First-principles data

γ-Nb4N3, substitutional Co impurity at the Nb site (4-fold site), 5% Co / r2SCAN / unit cell dimension a: 4.382 Å / length of lattice vector c: 8.596 Å / average bond length at the dopant site (4 nearest neighbors): 2.120 Å / volume change per atom: -0.857 %
Cs4KLiFe2F12 [R-3m], substitutional Ti impurity at the Fe site, 1 in 4 / r2SCAN / unit cell dimension a: 6.359 Å / length of lattice vector c: 30.88 Å / average bond length at the dopant site (6 nearest neighbors): 1.917 Å / volume change per atom: 0.730 %
Ba2Pd6SiP [R-3m] / r2SCAN / unit cell dimension a: 6.567 Å / length of lattice vector c: 16.52 Å
La2PdGe2 [C2/m], substitutional Ni impurity at the Pd site, 1 in 6 / r2SCAN / unit cell dimension a: 11.14 Å / b lattice parameter: 4.403 Å / length of lattice vector c: 11.31 Å / average bond length at the dopant site (3 nearest neighbors): 2.463 Å / volume change per atom: -0.824 %
KTlTe2 [I4/mcm] / r2SCAN / unit cell dimension a: 8.731 Å / length of lattice vector c: 7.501 Å / D_calc: 5.792 g/cc / avg. NN distance rNN: 3.109 Å / average distance from Tl to its 4 nearest neighbors: 2.907 Å
ordered CdSe0.625Te0.375 [P3m1] / HSE06 / unit cell dimension a: 4.458 Å / length of lattice vector c: 29.11 Å
α-copper(II) orthovanadate [P-1] / PBEsol / unit cell dimension a: 5.102 Å / b lattice parameter: 5.307 Å / length of lattice vector c: 6.546 Å; vs observed: a = 5.185, b = 5.345, c = 6.51 Å (triclinic, powder XRD, on the paper's own axes)
TaPdCu4 [F-43m], substitutional Pt impurity at the Pd site, 1 in 4 / r2SCAN / unit cell dimension a: 6.745 Å / average bond length at the dopant site (16 nearest neighbors): 2.826 Å / volume change per atom: -0.051 %